DFT results

When Bi3Eu [P4/mmm] ((001) plane strained biaxially by -0.75%) is calculated with GGA-PBEsol, the mean atomic volume is 29.7 Å³ per atom. We ran GGA-PBE on Ni4GeSi3 [R3] (+1% biaxial strain in the (0001) plane) and found that its mean atomic volume is 12.1 Å³ per atom. We ran r²SCAN on LaCu2Sn2 [P4/nmm] and found that its mean atomic volume is 21.5 Å³ per atom. In the lab, LaCu2Sn2 (P4/nmm) shows a volume of 20.94 Å³/atom (diffraction). We ran LDA on Hg2Cd2S3Se [Pmm2] and found that its mean atomic volume is 25.2 Å³ per atom. When SiSn [Imm2] is calculated with r²SCAN, the mean atomic volume is 28.6 Å³ per atom. When ε-HFeO2 [Pmn21] is calculated with r²SCAN, the mean atomic volume is 8.4 Å³ per atom. Experiment gives it a volume of 8.19 Å³/atom (diffraction). We ran GGA-PBE on SnHfSrBaO6 [I-4] and found that its mean atomic volume is 14.2 Å³ per atom. We ran PET-OMat-S (machine-learned potential) on W2SO9 [Cmmm] and found that its mean atomic volume is 13.7 Å³ per atom. We ran SevenNet-0 (machine-learned potential) on GeSi2N4 [Pm] and found that its mean atomic volume is 11.3 Å³ per atom. We ran PET-MAD-S 1.6 (machine-learned potential) on Sn4Cu3Au [Pmma] ((001) plane strained biaxially by -1%) and found that its mean atomic volume is 19.7 Å³ per atom. We ran LDA on IrPtCu9Al [Imm2] (-1.5% biaxial strain in the (001) plane) and found that its mean atomic volume is 11.8 Å³ per atom. We ran MACE-MPA-0 (machine-learned potential) on Al3Ga2InN6 [P3m1] and found that its mean atomic volume is 11.8 Å³ per atom. We ran GGA-PBEsol on TiNbCo3Al3 [P-4m2] and found that its mean atomic volume is 13.2 Å³ per atom. When Ru2SrBaO6 [Amm2] ((010) plane strained biaxially by +0.5%) is calculated with GGA-PBE, the mean atomic volume is 13.2 Å³ per atom. When Ta2LiNaS6 [R32] is calculated with SevenNet-l3i5+D3(BJ) (machine-learned potential), the mean atomic volume is 19.7 Å³ per atom. We ran SevenNet-0 (machine-learned potential) on Co2Ni3Cu3 [P4mm] and found that its mean atomic volume is 11.2 Å³ per atom. When MoHfSi2 [Pmm2] is calculated with GGA-PBEsol, the mean atomic volume is 15.8 Å³ per atom. When 6H-ZnS (-4.5% axial strain in the [0001] direction) is calculated with LDA, the mean atomic volume is 18.1 Å³ per atom. Experimentally, unstrained ZnS (10-layer polytype, P63mc) has a volume of 19.76 Å³/atom (diffraction). When 4H-SiC ((0001) plane strained biaxially by -1.2%) is calculated with GFN1-xTB (tight binding), the mean atomic volume is 11.1 Å³ per atom. In experiments on unstrained SiC (R3m), the volume is 10.35 Å³/atom (diffraction). When In2PBi [R3m] is calculated with LAK, the mean atomic volume is 33.7 Å³ per atom. When tetragonal CrKF3 is calculated with MACE-MPA-0 (machine-learned potential) (remark: doubtful: it relaxed to a cell whose proportions differ from the given one's by over 8%), the mean atomic volume is 15.1 Å³ per atom. Experimentally, it has a volume of 14.69 Å³/atom (diffraction). We ran revTPSS on rutile HfO2 [P42/mnm] and found that its mean atomic volume is 12.5 Å³ per atom. Experimentally, HfO2 (P21/c) has a volume of 11.53 Å³/atom (diffraction). When ZrHfBr3Cl3 [P31m] (under 1 GPa) is calculated with PBE+D3(BJ), the mean atomic volume is 26.9 Å³ per atom. We ran PBE+D3(BJ) on GaIn3Se3S [P3m1] ((0001) plane strained biaxially by +3%) and found that its mean atomic volume is 28.3 Å³ per atom.